formula & space group & method & computed VBM–CBM gap [eV] & measured \\
\hline
LuGaI & P-3m1 & hybrid DFT (HSE06) & 0.00 & - \\
Cs2ZnS2 & Ibam & hybrid DFT (HSE06) & 3.66 & - \\
CsSiTe3 & Cc & hybrid DFT (HSE06) & 1.80 & - \\
Li3CuS2 & R-3c & hybrid DFT (HSE06) & 3.90 & - \\
Ba2LaBiO6 & C2/m & hybrid DFT (HSE06) & 3.48 & band gap 1.6 eV (optical absorption) \\
K2PtBr6 & P21/c & hybrid DFT (HSE06) & 2.35 & - \\
NiWN2 & P6_3/mmc & hybrid DFT (HSE06) & 0.26 & - \\
monoclinic CsSnCl3 & P2_1/c & r²SCAN+rVV10 & 3.17 & optical gap 3.33 eV (at room temperature, by UV-visible absorption spectroscopy, on a powder) \\
AgI & P3m1 & HSEsol & 1.43 & AgI (phase not stated): band gap 2.7 eV (298 K) \\
KLaPt2S6 & C2/m & hybrid DFT (HSE06) & 2.14 & - \\
CuAuCl4 & P2/c & r²SCAN+D4 & 0.17 & - \\
beta-Mg2P2O7 & C2/m & hybrid DFT (HSE06) & 7.50 & - \\